First-principles data

When TiNiSi (Pnma) is measured, the volume is 13.19 Å³/atom (diffraction). PBE predicts that orthorhombic TiNiSi has an atomic volume of 13.2 Å^3/atom. r²SCAN+rVV10 predicts that Hg3V2O8 (P21/c) has a ρ of 7.06 g/cm3, a formation energy ΔEcp relative to the most competing phases of 9 meV per atom and a crystal binding energy relative to isolated atoms of 4.27 eV per atom. the Wannier-Mott model (on r²SCAN's masses and permittivity) predicts that AgZn4Te4Br (Cm, #8) has an exciton Bohr radius (Wannier-Mott model) of 39.9 Å and an exciton binding energy Eb (Wannier–Mott model) of 0.026 eV. DD-r²SCANH gives NASICON-type LTP a calculated bandgap energy of 5.71 eV. HSE06 predicts that CsNbMoO6 (Imma) has a calculated direct band gap of 3.64 eV, a ρ of 5.01 g/cm3 and a formation energy ΔEcp relative to the most competing phases of 42 meV per atom. r²SCAN with the coupling to phonons predicts that YNb7Zn2 (P4/mmm, #123) has a γ (r2SCAN) of 91.83 mJ/(mol K²). In experiments on Cu2Te (phase not stated), the density is 7.27 g/cm³ and the cohesive energy is 3.18 eV per atom (heats of formation). r²SCAN+rVV10 predicts that dicopper telluride (Fm-3m, #225) has a ρ of 7.51 g/cm3 and a crystal binding energy relative to isolated atoms of 3.48 eV per atom. r2SCAN gives rubidium hexafluoridobromate(V) (R-3m, #166) an atomic volume of 16.5 Å^3/atom. r²SCAN, of the electrons alone, at long wavelengths gives LiCa2SiN3 (C2/m, #12) a refractive index n of 2.184 and a n_max − n_min of 0.068. r²SCAN+rVV10 predicts that CsK2InP2 (Ibam, #72) has a ρ of 3.18 g/cm3, a formation energy ΔEcp relative to the most competing phases of 54 meV per atom and a crystal binding energy relative to isolated atoms of 2.56 eV per atom. r²SCAN+rVV10 predicts that epsilon-dititanium nitride (P42/mnm, #136) has a planar-surface αs of 47 %, a plasmonic figure of merit −ε′/ε″ at 633 nm of 0.00 and a reflectivity at 633 nm of 49 %. In the lab, BaS2 (C2/c) shows a band gap of 2.7 eV (film, 295 K, optical transmission). HSE06 gives BaS2 (C2/c) a calculated bandgap energy of 2.73 eV. r2SCAN gives C49 hafnium disilicide a planar-surface αs of 46 %, a plasmonic figure of merit −ε′/ε″ at 800 nm of 0.00, a reflectivity at 800 nm of 52 % and a visible light transmittance of a film 10 nm thick of 18 %. r2SCAN gives LaPd2Ga2 (I4/mmm, #139) a ρ of 8.27 g/cm3, a crystal binding energy relative to isolated atoms of 4.40 eV per atom and a total DOS at the Fermi energy of 0.712 per eV per atom. PBEsol predicts that ordered ScMgHg0.5Cd1.5 (R3m, #160) has an atomic volume of 20.2 Å^3/atom. DD-r²SCANH gives P4S (Amm2, #38) a calculated bandgap energy of 2.21 eV. vdW-DF-cx gives BaHgTeSe (Cmc21, #36) a ρ of 6.96 g/cm3 and a formation energy ΔEcp relative to the most competing phases of -4 meV per atom. phonons alone in r²SCAN, at 300 K gives Th2GeTe (R-3m, #166) a r2SCAN electron mean free path at 300 K of 9.5 nm. optB86b-vdW gives ordered BiIn0.5Al0.5Se3 (R3m, #160) a ρ of 6.53 g/cm3. r²SCAN+rVV10 predicts that NaInCl2 (R-3m, #166) has a ΔEf of -1.52 eV per atom. r²SCAN+rVV10 gives Tl2FeGaSe4 (P-4m2, #115) a VB1–VB2 splitting at the VBM of 0.16 eV, a smallest splitting between the lowest and next conduction bands near the conduction band minimum of 0.11 eV and a closest approach in energy of the top valence band to the next lower band around the VBM of 0.09 eV. HSE06 gives CsZnSb (P21/c) a calculated bandgap energy of 1.34 eV. r2SCAN gives RbAc2CuTeSe3 (Cmcm, #63) a ρ of 6.02 g/cm3, a formation energy ΔEcp relative to the most competing phases of 33 meV per atom and a crystal binding energy relative to isolated atoms of 4.44 eV per atom. r2SCAN predicts that ThSn2 (Cmcm, #63) has a ρ of 9.09 g/cm3, a formation energy ΔEcp relative to the most competing phases of -56 meV per atom, a crystal binding energy relative to isolated atoms of 4.74 eV per atom and a total DOS at the Fermi energy of 0.35 per eV per atom.